Calculated properties

r2SCAN+rVV10 predicts that indium arsenide [P42/mnm] has a cell volume per atom of 29.6 Å3/atom. When InAs (F-43m) is measured, the volume is 27.79 Å³/atom (diffraction).
r²SCAN gives TlLaTeSe [F-43m] a cell volume per atom of 35.1 Å3/atom.
r²SCAN predicts that ReRuOsB6 [Amm2] has a rigidity modulus of 248 GPa and a Young's modulus (Y) of 598 GPa.
r2SCANh gives Li2Mg2Zr2Ir2Sn3 [P-3m1] a magnetization M of 0.00 μB/atom.